Computed values

- Au2ZnGa3 (space group Pn-3m, No. 224): WC (remark: doubtful) electronic density of states near the Fermi level (within about 0.4 eV) 0.348 states/eV per atom
- Ge3Cl4Br2 (space group P-3m1, No. 164), in the Sn3Cl4Br2 lattice: HSEsol calculated smallest direct gap 3.359 eV
- Nb8Ru3Cu5 (space group P4mm): GGA-PBEsol elastic constant C33 265.8 GPa, elastic constant C44 84.57 GPa, Poisson's ratio (Voigt–Reuss–Hill average) 0.381, speed of sound (longitudinal, polycrystalline) 5.420 km/s, transverse wave speed cT in a polycrystalline solid 2.374 km/s, θD from the mean sound velocity 323.1 K
- GeSiO4 (space group Cc): r²SCAN heat of formation -2.39 eV per atom
- GdAgOS (space group P4/nmm, No. 129): r²SCAN heat of formation -2.15 eV per atom
- SiSeS (space group P4/mbm, No. 127): mBEEF V/N 19.2 Å3/atom
- B20 iron monosilicide, -3% isotropic strain within the (110) plane: HSEsol strong-absorption edge at α = 10 × 10⁴ cm⁻¹ 1.437 eV, reflectivity at 589 nm 45.27 %, index of refraction at 589 nm 4.702, k at 589 nm 1.362, index of refraction at 193 nm 3.008, k at 193 nm 1.856
- Cd2HgZnTe4 (space group Cm), +3% shear strain between [001] and [010]: r²SCAN electron band mass 0.06 m₀
- CH7N7O4 (space group Pc, No. 7): LDA (remark: doubtful) electron band mass 7.26 m₀
- LiAlSnPbO6 (space group R3): r²SCAN (remark: doubtful) harmonic mean of the directional hole effective masses 2.148 m₀
- Al3Cu4 (space group I4/mmm), on the lattice of Ti3Cu4: PBEsol+SOC electronic density of states near the Fermi level (within about 0.2 eV) 0.198 states/eV per atom
- KAlTe2 (space group P42/m, No. 84), -3% isotropic strain within the (001) plane: SOGGA harmonic mean of the directional hole effective masses 0.807 m₀, elastic strain energy 4.021 meV per atom, avg. in-plane stress (+ = tension) -0.500 GPa
- Zn3STe2 (space group C222, No. 21), -1.5% isotropic strain within the (001) plane: HSEsol calculated smallest direct gap 1.124 eV
- Mo3S2Se4 (space group P3m1, No. 156): GFN1-xTB (tight binding) (remark: doubtful: it relaxed to a cell whose proportions differ from the given one's by over 8%) V/N 19.8 Å3/atom
- Be2HgZn2Se5 (space group R3m), -0.75% uniaxial strain along [11-20]: PET-OMat-S (machine-learned potential) V/N 22.3 Å3/atom
- CdAs2 (space group Pna21): GGA-PBEsol calculated band gap Eg 0.87 eV; vs experiment: CdAs2 (tetragonal, I4122): band gap 1.0 eV
- Ba2FeZnN (space group P4/mmm): rev-vdW-DF2 (remark: not the ground state; doubtful) electronic density of states near the Fermi level (within about 0.2 eV) 0.788 states/eV per atom
- C22H15F2O6P (space group P1, No. 1): PBEsol+D3(BJ) (remark: doubtful) electron band mass 6.96 m₀
- Co2Ni3Pd3 (space group P2/m, No. 10): GGA-PBEsol electronic density of states near the Fermi level (within about 0.2 eV) 1.157 states/eV per atom, spin polarization near the Fermi level -69.51 %, maximum spin magnetic moment on a single atom 1.841 μ_B
- vanadium digermanide (space group I4/mmm, No. 139): LDA electronic density of states near the Fermi level (within about 0.2 eV) 0.415 states/eV per atom, avg. Fermi velocity vF 4.922 10⁵ m/s
- Cd3HgS4 (space group Pmm2, No. 25): HSE V/N 25.7 Å3/atom
- ZrTiSe4 (space group P2/m, No. 10), -3% (001) biaxial strain, out-of-plane dimension fixed: r2SCAN+D3(BJ) electronic density of states near the Fermi level (within about 0.2 eV) 0.139 states/eV per atom, elastic strain energy 13.36 meV per atom, avg. in-plane stress (+ = tension) -3.222 GPa
- Nb3TeBr7 (space group P3m1, No. 156): rev-vdW-DF2 V/N 27.0 Å3/atom
- pyrite-type iridium oxide: r²SCAN V/N 9.8 Å3/atom; vs experiment: IrO2 (P42/mnm): volume 10.68 Å³/atom (diffraction)